Computed values

[DFT (r2SCAN)] orthorhombic NbVAu8 in Cmmm, No. 65: average volume per atom = 17.3 Å³ per atom
[hybrid DFT (HSE06)] wurtzite-kesterite Cu2ZnSiS4: average volume per atom = 18.4 Å³ per atom; vs experimental value: Cu2ZnSiS4 (Pmn21): volume = 18.26 Å³/atom (296 K, diffraction)
[DFT-LDA] hexagonal KCaSb in P63/mmc, No. 194: average volume per atom = 29.7 Å³ per atom
[DFT (PBEsol)] orthorhombic Zr2Pd2LiAg in Amm2, No. 38: average volume per atom = 17.2 Å³ per atom